Simulation summary

RbSO4F in P-1 by DFT (PBEsol) (remark: doubtful) => electron effective mass m* 6.56 m_e
tetragonal Hf$_{6}$ZrTiN$_{2}$ in I4/mmm, no. 139 by hybrid DFT (HSE06) => calculated bandgap energy 0.00 eV
orthorhombic ordered Mg$_{1.5}$Zn$_{0.5}$Au in Cmmm, no. 65 by DFT (r2SCAN) => maximum distance from Au to its first-shell neighbors 3.432 Å
C2Sc2Ti in C2/m, lattice fixed to that of Sc2MnC2 by DFT (r2SCAN) => density of electronic states g(E) within roughly 0.2 eV on either side of the Fermi level 0.564 states/eV per atom
cubic InV$_{4}$NiSe$_{8}$ in F-43m, no. 216 by DFT (r2SCAN) (remark: doubtful) => heat of formation -0.85 eV/atom
tetragonal Ir$_{5}$Ag in P4/mmm, no. 123 by WC => density of electronic states g(E) within roughly 0.2 eV on either side of the Fermi level 0.918 states/eV per atom
La3CuSnS7 in P63 by DFT (r2SCAN) => arithmetic mean of the Voigt and Reuss shear moduli 27.34 GPa, Young's modulus (Voigt–Reuss–Hill average) 70.83 GPa, elastic constant C$_{11}$ 107.9 GPa, elastic constant C$_{12}$ 34.45 GPa, elastic constant C$_{13}$ 47.72 GPa
rhombohedral Cd$_{6}$Zn in R-3, no. 148 by DFT (r2SCAN) (remark: doubtful) => density of electronic states g(E) within roughly 0.2 eV on either side of the Fermi level 0.300 states/eV per atom
trigonal MgPb$_{3}$Sn$_{2}$Te$_{6}$ in P3m1, no. 156 by vdW-DF2 => harmonic average of the effective mass of holes over crystal directions 0.154 m_e
chalcopyrite silver aluminum selenide, uniaxially strained by +1% along [001] by MACE-MPA-0 (machine-learned potential) => average volume per atom 25.5 Å³/atom; vs measured: unstrained AgAlSe2 (I-42d): volume 23.83 Å³/atom (diffraction)
Ni2CoAl3 in P4/mmm, on the lattice of Pt2CoAl3 by DFT-LDA => calculated bandgap energy 0.00 eV
rhombohedral CuBiSeTe in R-3m, no. 166 by r²SCAN+D3(BJ) => harmonic average of the effective mass of holes over crystal directions 0.388 m_e
tetragonal Ta$_{3}$Pd$_{2}$ in I4/mmm, no. 139, -1.5% (100) biaxial strain by LAK => density of electronic states g(E) within roughly 0.2 eV on either side of the Fermi level 0.656 states/eV per atom
tetragonal Sr$_{4}$Hf$_{3}$O$_{10}$ in I4/mmm, no. 139, P = 15 GPa by DFT (r2SCAN) => calculated direct band gap 4.518 eV
orthorhombic Sn$_{2}$MgO$_{3}$ in Pmn2$_{1}$, no. 31, -1% (001) biaxial strain by DFT (PBEsol) => average volume per atom 18.3 Å³/atom
trigonal ordered MgS$_{0.125}$Se$_{0.875}$ in P3m1, no. 156, -4.5% (0001) biaxial strain by DFT (PBEsol) => electron effective mass m* 0.20 m_e
vacancy-ordered double perovskite cesium hexachloroplatinate, uniaxially strained by -0.8% along [110] by evGW0@r²SCAN => calculated bandgap energy 5.01 eV; vs measured: unstrained Cs2PtCl6 (Fm-3m): optical gap 2.16 eV (powder)
tetragonal CsHI$_{2}$ in I4/mcm, no. 140, uniaxial ε_[100] = -1.5%, ε$_{⊥}$ = 0 by SevenNet-0 (machine-learned potential) => total energy per atom referenced to zero strain 0.777 meV per atom, uniaxial stress (tension positive) -0.356 GPa
CClN in Pmmn, at 1.5 GPa by PET-OMat-S+D3(BJ) (machine-learned potential) => average volume per atom 17.7 Å³/atom; vs measured: CClN (Pmmn) at ambient pressure: volume 21.63 Å³/atom (diffraction)
2H-YCuO2 in P63/mmc by DD-RSH-CAM => calculated direct band gap 4.980 eV
triclinic HgGaBr$_{4}$ in P-1, no. 2, +3% (001) biaxial strain by HSE06+D3 => average volume per atom 35.3 Å³/atom
tetragonal CoCuAl$_{2}$ in I4/mmm, no. 139 by DFT (r2SCAN) => density 6.090 g/cm3, ⟨d$_{NN}$⟩ 2.464 Å, lattice parameter along the a axis 4.036 Å, mean Cu-site bond distance (CN = 8) 2.502 Å
tetragonal Y$_{2}$ZnAl in P4/mmm, no. 123 by PET-OMat-S (machine-learned potential) => heat of formation -0.42 eV/atom
monoclinic Y$_{6}$As$_{2}$SbBi$_{3}$ in C2/m, no. 12, P = 4 GPa by DFT (PBEsol) => density of electronic states g(E) within roughly 0.4 eV on either side of the Fermi level 0.188 states/eV per atom